formula	space group	case	expt.	method	remark	result
CoNi2Al3	P4/mmm	+2% biaxial strain in the (001) plane	-	WC	-	calculated VBM–CBM gap 0.0 eV
GaBNSb	#25	-	-	PBEsol	-	theoretical density 5.361 g/cm³; ⟨d_NN⟩ 1.905 angstrom; lattice parameter along the a axis 2.671 angstrom; lattice parameter b 3.140 angstrom; unit-cell parameter c 7.989 angstrom; avg. NN distance at the Ga site (2 neighbors) 2.137 angstrom
Heusler TmAu2In	Fm-3m	-	-	PBE+U	-	density of states N(E) averaged over approximately E_F ± 0.2 eV 0.421 states/eV per atom; ⟨v_F⟩ 8.889 10⁵ m/s; spin polarization around the Fermi energy -3.56 %; maximum spin magnetic moment on a single atom 1.035 μ_B
Fe₂SiP	#26	AFM, alternating (100) planes	-	PBE	-	magnetic moment per atom 0.0 Bohr magnetons per atom
RbNaPtI₆	#216	-	-	HSE06@PBE	-	calculated VBM–CBM gap 0.9 eV
ScNi₅	#191	-1.6% strain applied along the [0001] axis	-	PBE	-	magnetic moment per atom 0.3 Bohr magnetons per atom
WSeTe	#164	(0001) biaxial strain, ε = -1%	-	GLLB-SC	-	calculated minimum direct energy gap 1.687 eV
Cs₂TiBrI₅	#107	-	-	HSEsol	-	calculated VBM–CBM gap 1.6 eV
VW₂MoSi₈	#65	-	-	SCAN	-	cell volume per atom 13 A^3/atom
VTe2	-	sheet	-	WC	doubtful	density of states N(E) averaged over approximately E_F ± 0.2 eV 0.773 states/eV per atom; maximum spin magnetic moment on a single atom 0.369 μ_B
wurtzite SiGe	P63mc	+2.4% biaxial strain in the (10-10) plane	Si0.5Ge0.5 (diamond-type random alloy, Fd-3m): highest zone-centre phonon 490 cm⁻¹ (film, 300 K, Raman scattering)	PET-OMat-S (machine-learned potential)	without LO-TO splitting	top zone-centre optical mode 388 cm^-1
ordered In₀.₅Al₀.₅P	#115	-3% strain applied along the [001] axis	-	PBE	-	harmonic mean of the directional hole effective masses 0.250 m0; strain energy 4.335 meV/atom; applied uniaxial stress (σ > 0 for tension) -1.883 GPa
MnFeF₄	#65	-	-	PET-OMat-S (machine-learned potential)	-	cell volume per atom 13 A^3/atom
SnSi7	P-43m	+0.5% biaxial strain in the (001) plane	-	HSE06	-	calculated VBM–CBM gap 0.7 eV
SnCd₃Se₂Te₂	#12	-	-	r2SCAN	-	theoretical density 6.772 g/cm³; ⟨d_NN⟩ 2.893 angstrom; lattice parameter along the a axis 13.97 angstrom; lattice parameter b 4.224 angstrom; unit-cell parameter c 7.333 angstrom; lattice parameter β (conventional cell) 99.87 deg
BiCrS₂Br₂	#25	+1.2% strain applied along the [010] axis	-	rev-vdW-DF2	-	lattice parameter along the a axis 3.747 angstrom; lattice parameter b 5.235 angstrom; unit-cell parameter c 8.171 angstrom; theoretical density 5.024 g/cm³; ⟨d_NN⟩ 2.602 angstrom; shortest Br nearest-neighbour distance 2.535 angstrom
BiScO₃	#62	-	BiScO3 (C2): volume 13.73 Å³/atom (diffraction)	PBEsol	-	cell volume per atom 13 A^3/atom
rutile TiO2	P42/mnm	+1.5% biaxial strain in the (001) plane	-	PBE	-	strain energy 4.207 meV/atom; mean in-plane stress (negative in compression) 4.713 GPa
Sb4S3Se3	P2/m	-	-	r2SCAN+D3(BJ)	-	cell volume per atom 26 A^3/atom
FeCoPtNi	Pmm2	+1.6% uniaxial strain along [010]	unstrained Fe0.25Co0.25Ni0.25Pt0.25 (alloy, Fm-3m): saturation moment per atom 1.456 μB (50 K, isothermal magnetization curve)	vdW-DF-C09	-	magnetic moment per atom 1.4 Bohr magnetons per atom
MgZn5O6	Cm	-	-	PBE	-	heat of formation -1.6 eV/atom
ordered Nb₀.₂₅Ta₀.₇₅O₂	#8	-	-	MACE-MPA-0 (machine-learned potential)	without LO-TO splitting	top zone-centre optical mode 640 cm^-1
rock-salt CsCl	Fm-3m	-	-	PW91	-	average electron effective mass 0.41 m0
HfSSe	P3m1	-1% uniaxial strain along [11-20]	-	HSE06	doubtful: the step to a band edge, which was taken from another method's bands, may not hold here	calculated VBM–CBM gap 1.1 eV
ordered CuIn₀.₇₅Ga₀.₂₅O₂	#10	+1% strain applied along the [100] axis	-	PBEsol	-	lattice parameter along the a axis 5.650 angstrom; lattice parameter b 3.212 angstrom; unit-cell parameter c 11.50 angstrom; theoretical density 6.336 g/cm³; ⟨d_NN⟩ 1.904 angstrom; shortest Ga nearest-neighbour distance 2.008 angstrom
ordered Ca₃Sn₀.₅Si₀.₅N	#225	-	-	PBEsol	without LO-TO splitting	top zone-centre optical mode 395 cm^-1
ordered Ga₂Se₀.₅S₂.₅	-	two-dimensional crystal	-	r2SCAN+D3(BJ)	-	E_vac − E_CBM 3.6 eV
wurtzite MgO	#186	under 1.5 GPa pressure	-	WC	-	harmonic mean of the directional hole effective masses 0.847 m0
KO3Br	R3m	+4.5% shear strain between [0001] and [11-20]	-	rVV10	-	calculated minimum direct energy gap 3.512 eV
ordered Cd₀.₅Mg₀.₅S₀.₅Se₀.₅	#156	+1.5% biaxial strain in (112̄0), no Poisson relaxation	-	B3LYP	-	calculated minimum direct energy gap 2.469 eV
LiPt₇	#225	+1.6% strain applied along the [110] axis	unstrained LiPt7 (Fm-3m): volume 14.41 Å³/atom (diffraction)	PBE	-	cell volume per atom 15 A^3/atom
Mg2HfZrO6	P4/mmm	-	-	PBEsol	-	cell volume per atom 13 A^3/atom